First-principles data

In experiments on unstrained MgF2 (P42/mnm), the band gap is 12.0 eV.
Q: What does GW (G0W0@PBE) give for rutile MgF2 (space group P42/mnm) (-0.5% biaxial strain in the (001) plane)?
A: The calculated band gap is 11.41 eV.

As measured, Cd0.6Zn0.4Se (alloy, hexagonal wurtzite, P63mc) has a band gap of 2.2 eV (film, 300 K, optical transmission).
Task: estimate the GGA-PBEsol result for ordered Cd0.6Zn0.4Se (space group No. 160).
Answer: calculated band gap 0.55 eV

Measurements on unstrained Li2PbGeS4 (tetragonal, I-42m) find a band gap of 2.41 eV.
Q: What does HSE06 hybrid DFT give for Li2PbGeS4 (space group I-4) (-1% biaxial strain in the (001) plane)?
A: The calculated band gap is 2.05 eV.

Q: What does GGA-PBE give for TaNbRu6 (space group P4/mmm) (+1.5% biaxial strain in the (100) plane)?
A: The calculated band gap is 0.00 eV.

Experiment gives CsBr (CsCl type, Pm-3m) at ambient pressure a band gap of 7.3 eV (mostly low-temperature values).
Task: estimate the DFT-LDA result for B2 CsBr (under 2 GPa).
Answer: calculated band gap 4.41 eV

Q: What does r2SCAN meta-GGA give for Cu12AlZnBi2 (space group No. 187) ([11-20] axis strained uniaxially by -1.6%)?
A: The calculated band gap is 0.00 eV.

Task: estimate the WC result for InAlO3 (space group No. 8).
Answer: calculated band gap 2.04 eV

Task: estimate the AM05 result for Ba2CaTi3O9 (space group No. 65) (strained +1.2% in shear between [001] and [100]).
Answer: calculated band gap 1.73 eV